Simulation summary

Q: What does WC give for B2 CoFe in Pm-3m, cubic (+2% uniaxial deformation along [111])?
A: The net magnetic moment is 2.22 μB per atom.
In the lab, unstrained CoFe (Pm-3m) shows a saturation moment per atom of 2.4 μB (nearly complete atomic order).

Q: What does GGA-PBE give for Mn6InGeC2 in P4/mmm, tetragonal?
A: The net magnetic moment is 0.88 μB per atom.

Task: estimate the GGA-PBEsol result for LaVGe4 in F222.
Answer: net magnetic moment 0.11 μB per atom

Task: estimate the GGA-PBEsol result for Mn6ZnSnC2 in P4/mmm, tetragonal (+3.6% uniaxial deformation along [100]).
Answer: net magnetic moment 0.87 μB per atom
Measurements on unstrained MnSn0.166667Zn0.166667C0.333333 (alloy, Pm-3m) find a saturation moment per atom of 0.192 μB (1.8 K, isothermal magnetization M(H)).

Q: What does LDA give for an ultrathin sheet of AgCrP2Se6?
A: The net magnetic moment is 0.30 μB per atom.

Q: What does GGA-PBEsol give for Fe2MnNi in R-3m, rhombohedral (remark: doubtful)?
A: The net magnetic moment is 0.61 μB per atom.

Task: estimate the GGA-PBEsol result for MnNi2Cu2 in I4/mmm, tetragonal.
Answer: net magnetic moment 0.79 μB per atom

Task: estimate the PBE+U result for Mn6O11F in Amm2.
Answer: net magnetic moment 1.06 μB per atom

Q: What does PW91 give for Fe2Co7Ni in P3m1, trigonal?
A: The net magnetic moment is 1.67 μB per atom.

Q: What does LDA give for MnSiSb2 in P3m1 (-1.5% biaxial strain in the (0001) plane)?
A: The net magnetic moment is 0.76 μB per atom.

Task: estimate the GGA-PBE result for CoAgCu in P3m1, trigonal.
Answer: net magnetic moment 0.00 μB per atom

Q: What does HSE03 give for an ultrathin sheet of ferric chloride?
A: The net magnetic moment is 0.00 μB per atom.

Task: estimate the r²SCAN result for FeNiB2 in Amm2, orthorhombic.
Answer: net magnetic moment 0.39 μB per atom

Q: What does WC give for FePtGe2 in P2_1, monoclinic?
A: The net magnetic moment is 0.00 μB per atom.

Q: What does vdW-DF2 give for FeNbS4 in P-6m2, hexagonal?
A: The net magnetic moment is 0.26 μB per atom.

Task: estimate the LDA result for an ultrathin sheet of vanadium disulfide (-1.2% in-plane biaxial strain) (remark: doubtful).
Answer: net magnetic moment 0.00 μB per atom

Q: What does AM05 give for an ultrathin sheet of MnBi2S4 (+1% in-plane biaxial strain)?
A: The net magnetic moment is 0.71 μB per atom.

Q: What does WC give for Li2MnV3O8 in R3m (at 8 GPa)?
A: The net magnetic moment is 0.57 μB per atom.

Q: What does GGA-PBEsol give for FePtNi6 in Pmm2, orthorhombic (biaxial ε∥ = +0.5%, (001) plane)?
A: The net magnetic moment is 0.86 μB per atom.

Q: What does PBE+U give for CdCrB3O7 in Cmme, orthorhombic?
A: The net magnetic moment is 0.00 μB per atom.

Q: What does PBE+U give for Mg2Cr2Zr2O9 in P-3c1, trigonal?
A: The net magnetic moment is 0.00 μB per atom.

Task: estimate the GGA-PBEsol result for Co3NiCu in R3m (+0.8% uniaxial strain along [0001]).
Answer: net magnetic moment 1.11 μB per atom

Task: estimate the GGA-PBEsol result for hexagonal Laves phase TaFe2.
Answer: net magnetic moment 0.79 μB per atom

Task: estimate the GGA-PBE result for NiFe in P-6m2, hexagonal (-0.8% uniaxial deformation along [1-100]).
Answer: net magnetic moment 1.60 μB per atom
In the lab, unstrained Fe0.5Ni0.5 (alloy, Fm-3m) shows a saturation moment per atom of 1.69 μB (experimental value quoted from Swartzendruber et al.).